DFT results

Within GFN1-xTB (tight binding), tetragonal RuIr8 (space group I4/mmm, No. 139) (remark: without LO-TO splitting) is found to have an ω_max(Γ) of 136 cm⁻¹.

Within GGA-PBEsol, trigonal Cd5HgS5Te (space group P3m1, No. 156) is found to have a V/N of 26.2 Å³ per atom.

Within GGA-PBEsol, tetragonal Ca2FeMoO6 (space group P4/mmm, No. 123) (using the Sr2FeMoO6 cell parameters) is found to have a magnetization M of 0.33 μB per atom. Experimentally, Ca2FeMoO6 (P21/c) has a net moment of 0.36 μB/atom (give or take 0.1, with Fe on 4% of the Mo sites, at 5 K, by SQUID magnetometry, on a polycrystal).

orthorhombic BaPb2 (space group Pnma, No. 62) was studied in B3LYP (remark: doubtful), where its calculated smallest valence-to-conduction band gap at the same k-point equals 0.874 eV.

orthorhombic HfPdSi (space group Pnma, No. 62) (+3% (001) biaxial strain) was studied in PET-MAD-S 1.6 (machine-learned potential), where its energy relative to the unstrained structure equals 25.77 meV atom⁻¹ and its ⟨σ∥⟩ (tension positive) equals 8.304 GPa.

Within PET-OMAD-S (machine-learned potential), Ga2AlNAs2 (space group P-3m1) is found to have a formation energy from the elements of 0.07 eV per atom.

Within LDA, Ge5Se5S (space group Cm) is found to have a V/N of 21.8 Å³ per atom.

Within rev-vdW-DF2, tetragonal CHN (P = 1 GPa) is found to have a V/N of 11.6 Å³ per atom.

Ba7Al3O2 (space group Cmmm) was studied in SevenNet-l3i5 (machine-learned potential), where its compression modulus equals 26 GPa.

orthorhombic Mg3NiO4 (space group Cmmm, No. 65) was studied in HSE, where its calculated VBM–CBM gap equals 5.02 eV.

Within GGA-PBEsol, tetragonal SrAg2Te2 (space group I4/mmm, No. 139) is found to have a V/N of 26.5 Å³ per atom.

Within TM, tetragonal MnN (space group I4/mmm, No. 139) (+2% (001) biaxial strain) is found to have a density of states N(E) averaged over approximately EF ± 0.4 eV of 0.376 states/eV per atom, a largest local magnetic moment (spin contribution) of 3.314 Bohr magnetons, an energy relative to the unstrained structure of 7.870 meV atom⁻¹ and a ⟨σ∥⟩ (tension positive) of 7.247 GPa. When unstrained MnN (θ, tetragonally distorted rocksalt, I4/mmm) is measured, the ordered moment is 3.3 μB (for Mn, 298 K, neutron powder diffraction).

Within r²SCAN, monoclinic AuAg2Te2 (space group C2/m, No. 12) (-2.4% (010) biaxial strain) is found to have a density of states N(E) averaged over approximately EF ± 0.2 eV of 0.242 states/eV per atom.

Within r2SCAN+rVV10, trigonal AgSnGaF6 (space group P3, No. 143) (-1.5% (0001) biaxial strain) is found to have a V/N of 12.7 Å³ per atom.

Within SevenNet-0+D3(BJ) (machine-learned potential), triclinic C2F6Hg2O6S2 (space group P-1, No. 2) (P = 1.5 GPa) (remark: without LO-TO splitting) is found to have an ω_max(Γ) of 1168 cm⁻¹.

trigonal Sb4TeSe3I4 (space group P3m1, No. 156) was studied in HSE06+D3, where its crystal density equals 5.505 g/cm3, its mean nearest-neighbour (NN) spacing equals 2.894 Å, its lattice parameter a equals 8.287 Å, its lattice parameter c equals 6.894 Å and its average distance from the I site to its 3 nearest neighbors equals 3.167 Å.